Computed values

DFT-PBE predicts that TaNb5N6 in Pmm2, #25 has a volume of 10.9 Å³ per atom.

DFT-r2SCAN gives Co5Pd2SiGe3 in P-6m2, #187 (at 6 GPa) (remark: doubtful) a volume of 13.1 Å³ per atom.

DFT-PBEsol predicts that Ta2VC3 in C2/m, #12 (chemically ordered, C2/m) has a volume of 10.3 Å³ per atom.

SevenNet-0 (machine-learned potential) predicts that Ag5NiSn2 in Pm, #6 has a volume of 18.4 Å³ per atom.

DFT-PBEsol predicts that TiMoVN3 in Imm2, #44 has a volume of 9.2 Å³ per atom.

PET-OMat-S (machine-learned potential) gives PbZnS2 in R3m, #160 a volume of 27.1 Å³ per atom.

DFT-r2SCAN predicts that barium hexaboride in Pm-3m, #221 (+3% equibiaxial strain in (111)) has a volume of 11.6 Å³ per atom. Measurements on unstrained BaB6 (Pm-3m) find a volume of 11.11 Å³/atom (diffraction).

MACE-MPA-0 (machine-learned potential) predicts that ordered Al0.5In0.5N in R-3m, #166 has a volume of 10.7 Å³ per atom.

r²SCAN+rVV10 predicts that Ca2SnGeF8 in P4mm has a volume of 13.7 Å³ per atom.

CHGNet 0.3.0 (machine-learned potential) gives ordered Ge0.4Si0.6 in Cm, #8 a volume of 21.7 Å³ per atom.

DFT-PBE predicts that Bi2ScAlO6 in P-6m2, #187 has a volume of 14.3 Å³ per atom.

DFT-PBE gives CoNi2TeO6 in R3, #146 (-1.5% equibiaxial strain in (0001)) a volume of 10.6 Å³ per atom.

DFT-PBE predicts that As in Pm-3m has a volume of 21.3 Å³ per atom. In the lab, As (R-3m) shows a volume of 21.53 Å³/atom (diffraction).

SevenNet-l3i5+D3(BJ) (machine-learned potential) gives beta-silicon nitride (relaxed from P63/m) a volume of 10.4 Å³ per atom. Experiment gives it a volume of 10.39 Å³/atom (150 K, diffraction).

DFT-PBE predicts that chalcopyrite silver aluminum telluride (+0.8% equibiaxial strain in (001)) has a volume of 31.6 Å³ per atom. Measurements on unstrained AgAlTe2 (I-42d) find a volume of 29.31 Å³/atom (diffraction).

DFT-PBE predicts that InAlPAs in Pmm2, #25 (-3% equibiaxial strain in (001)) has a volume of 24.0 Å³ per atom.